Simulation summary

Formula & Symmetry & Case & Method & Remark & Result & experiment \\
\hline
SnS (tin sulfide) & Pnma, orthorhombic & -0.8% biaxial strain parallel to (010) & TASK & doubtful: the k-points may have missed a band edge, or a crossing of bands & computed minimum direct band gap 1.637 eV & unstrained SnS (orthorhombic, Pnma): smallest direct gap 1.3 eV \\
CrS$_2$ (chromium sulfide) & I-42d, tetragonal & - & DFT (LDA) & doubtful: the cells may be in different spin or electronic states, so their differences needn't come from the stated change & atomic volume 19.7 Å3/atom & - \\
SrAl$_2$HfO$_6$ (strontium aluminum hafnium oxide) & P4/mmm, tetragonal & - & DFT-PBEsol & - & formation enthalpy -3.04 eV per atom & - \\
ZrRuN2 & P4/mmm & - & DFT (r2SCAN) & - & density of electronic states g(E) within roughly 0.2 eV on either side of the Fermi level 0.558 states/eV per atom; mean Fermi velocity ⟨v$_F$⟩ 3.510 10⁵ m/s; spin polarisation near the Fermi level -48.58 %; maximum spin magnetic moment on a single atom 0.416 μ_B & - \\
A15 AuNb$_3$ & - & in the unit cell of Nb$_3$Ir & DFT-PBEsol & - & nearest-neighbor distance averaged over all atoms 2.629 angstrom; average Au-site bond length (12 nearest neighbors) 2.855 angstrom & - \\
RbKNb2O6 & P4/mmm & - & DFT (r2SCAN) & - & atomic volume 13.0 Å3/atom & - \\
rock-salt GaAs & - & - & DFT (r2SCAN) & - & formation enthalpy -0.06 eV per atom & GaAs (F-43m): formation enthalpy -17 kcal/mol (298 K) \\
TaMnH (tantalum manganese hydride) & Amm2, orthorhombic & - & DFT-PBEsol & - & atomic volume 10.2 Å3/atom & - \\
Ba$_2$TaIrO$_6$ (barium tantalum iridium oxide) & P4/mmm, tetragonal & - & DFT-PBEsol & - & atomic volume 13.3 Å3/atom & - \\
VSn2 & P6422 & - & MACE-MPA-0 (machine-learned potential) & - & atomic volume 19.9 Å3/atom & VSn2 (Fddd): volume 20.24 Å³/atom (diffraction) \\
Zr2TiGeO8 & Cm & at 20 GPa & DFT (r2SCAN) & - & longest O bond length in the first coordination shell 2.146 angstrom; ΔV/V$_0$ -10.17 % & - \\
TaOTe & Cmmm, orthorhombic & - & DFT (LDA) & - & density of electronic states g(E) within roughly 0.2 eV on either side of the Fermi level 0.644 states/eV per atom & - \\
CoPd$_3$ intermetallic & P6$_3$/mmc, hexagonal & at a pressure of 4 GPa & DFT-PBEsol & - & density 11.64 g/cm³; nearest-neighbor distance averaged over all atoms 2.634 angstrom; minimum nearest-neighbour distance for Pd 2.628 angstrom & - \\
Pt6Si5 & P21/m & -3% uniaxial strain along [010] & DFT (r2SCAN) & - & longest Pt bond length in the first coordination shell 3.017 angstrom; average transverse strain 1.027 % & - \\
ordered InSe$_{0.75}$S$_{0.25}$ & P-6m2, hexagonal & - & DFT (LDA) & doubtful: it includes the strain energy of another functional's geometry & formation enthalpy -0.54 eV per atom & - \\
In$_5$N$_2$As$_3$ & C2, monoclinic & - & PET-OMat-S+D3(BJ) (machine-learned potential) & - & minimum optical phonon frequency ω$_{min}$ at the Γ point (imaginary modes negative) 60.29 cm-1 & - \\